Cl4Hf in P2/c by r²SCAN+rVV10 → cell volume per atom 26.8 A^3/atom; vs experimental value: volume = 27.35 Å³/atom (diffraction)